ordered MgGe<sub>0.5</sub>Si<sub>0.5</sub>Sb<sub>2</sub> in No. 82 by r2SCAN+D3(BJ)-ATM (remark: without LO-TO splitting) -> maximum zone-center phonon frequency (no LO-TO splitting) 336 1/cm
Y<sub>2</sub>O<sub>2</sub>Te in No. 139 by DFT (r2SCAN) -> arithmetic mean of the Voigt and Reuss shear moduli 42.27 GPa, aggregate Young's modulus Y (VRH) 109.0 GPa, stiffness matrix element C11 198.4 GPa, stiffness matrix element C12 45.00 GPa, stiffness matrix element C13 41.18 GPa
8H-SiC in No. 186, +0.5% isotropic strain within the (0001) plane by PET-OMat-S (machine-learned potential) -> mean atomic volume 11 Å³ per atom; vs experiment: unstrained SiC (8-layer polytype, P63mc): volume = 10.34 Å³/atom (diffraction)
Ba2Zn2SiPb in P-6m2 by DFT (r2SCAN) (remark: without LO-TO splitting) -> maximum zone-center phonon frequency (no LO-TO splitting) 214 1/cm
Bi<sub>2</sub>OS<sub>2</sub> in No. 129, +3% isotropic strain within the (110) plane by r2SCAN+D3(BJ) -> lowest zone-center optical phonon frequency (negative if imaginary) -103.3 1/cm
α-AgGaO<sub>2</sub> in No. 166, +1% axial strain in the [11-20] direction by hybrid DFT (HSE06) -> mean transverse strain ε<sub>trans</sub> -0.222 %
ordered Mg<sub>0.5</sub>Zn<sub>0.5</sub>Te in No. 31 by DFT (r2SCAN) -> orientationally averaged electronic relative permittivity ε<sub>r</sub>,∞ 6.209, directionally averaged long-wavelength refractive index 2.492
CsKLi2Se2 in P4mm by hybrid DFT (HSE06) -> computed band gap 3.3 eV
AuPd in No. 59 by vdW-DF3-opt2 -> mean atomic volume 16 Å³ per atom
MgAgSe<sub>2</sub>O<sub>6</sub> in No. 12 by HSE12 -> electronic DOS in a window of about ±0.2 eV centered on the Fermi energy 0.142 states/eV per atom
ZrWGe in No. 189, at the lattice parameters of TiWGe by revTPSS -> electronic DOS in a window of about ±0.2 eV centered on the Fermi energy 0.855 states/eV per atom
HfRhP in No. 216 by rSCAN -> mean atomic volume 17 Å³ per atom
open-framework Si (Si24), +0.8% axial strain in the [010] direction by DD-r2SCANH -> computed band gap 1.1 eV; vs experiment: unstrained Si (Si24, orthorhombic, Cmcm): band gap = 1.3 eV (direct, approximate value)
ZrTiCu in No. 129 by vdW-DF2 -> formation energy -0.1 eV per atom
GaAl<sub>2</sub>BSb<sub>4</sub> in No. 38 by AK13 (remark: doubtful: the gap is so narrow that the bands may be inverted) -> electron effective mass 0.09 m0
V<sub>2</sub>Sn<sub>3</sub>S<sub>7</sub>Se<sub>3</sub> in No. 156 by HSE06+D3(BJ) -> formation energy -0.7 eV per atom
Cu2CdSiS4 in Pmn21 by DFT-PBEsol -> computed band gap 1.1 eV; vs experiment: band gap = 2.52 eV (powder, UV/Vis/NIR diffuse reflectance)
Co<sub>4</sub>HfNbSi<sub>4</sub> in No. 65, uniaxial strain ∥ [100]: +2.4%, transverse dimensions constant by HSE12s -> electronic DOS in a window of about ±0.2 eV centered on the Fermi energy 0.311 states/eV per atom, ΔE vs. the undeformed cell 9.460 meV atom⁻¹, stress along the uniaxial loading direction (positive for tension) 9.614 GPa
Ta<sub>3</sub>W<sub>2</sub> in No. 139 by DFT (r2SCAN) -> density 17.75 g/cm³, ⟨d<sub>NN</sub>⟩ 2.780 Å, lattice constant a 3.239 Å, lattice parameter c 16.24 Å, mean distance d<sub>avg</sub> of the 8 nearest atoms from the W site 2.790 Å
ordered Zr<sub>0.5</sub>Ti<sub>0.5</sub>NiGe<sub>2</sub> in No. 99 by HISS -> lowest zone-center optical phonon frequency (negative if imaginary) 95.99 1/cm
YBiO<sub>2</sub>I<sub>2</sub> in No. 99, +1% isotropic strain within the (001) plane by r2SCAN+D3(BJ) -> lattice constant a 3.994 Å, lattice parameter c 9.173 Å, density 6.625 g/cm³, ⟨d<sub>NN</sub>⟩ 2.647 Å, minimum first-shell distance around O 2.262 Å, maximum first-shell O–neighbour separation r<sub>max</sub> 2.335 Å
TiWGe2Si2 in F222 by hybrid DFT (HSE06) -> electronic DOS in a window of about ±0.4 eV centered on the Fermi energy 0.218 states/eV per atom
SrTiGe in No. 129, at the lattice parameters of SrMnGe by SevenNet-0 (machine-learned potential) (remark: without LO-TO splitting) -> maximum zone-center phonon frequency (no LO-TO splitting) 249 1/cm
MgCd<sub>3</sub>Zn<sub>2</sub>Se<sub>6</sub> in No. 156 by hybrid DFT (HSE06) (remark: doubtful: it includes the strain energy of another functional's geometry) -> formation energy -0.9 eV per atom